How well do first-principles methods describe C6H16Cl2N4O10 (P21/c)?

Volume: calculated: r2SCAN+rVV10 8.78 Å³/atom | measured: 9.38 Å³/atom (293 K, diffraction)